GGA-PBEsol gives Ca2Cd2SbAsI2 (Fmm2) (+2.4% shear strain between [001] and [100]) a calculated lowest direct bandgap of 1.460 eV. GGA-PBE gives PbHfO3 (I4/m) (on the lattice of PbTiO3) a calculated lowest direct bandgap of 1.899 eV. Experiment gives unstrained PbHfO3 (perovskite, Pbam) a band gap of 3.4 eV (optical measurement). GGA-PBE predicts that Ga₅BiAl₂O₁₂ (R3) has a calculated lowest direct bandgap of 2.664 eV. HSE gives Pb2SnTiO6 (P4/mmm) a calculated lowest direct bandgap of 3.025 eV.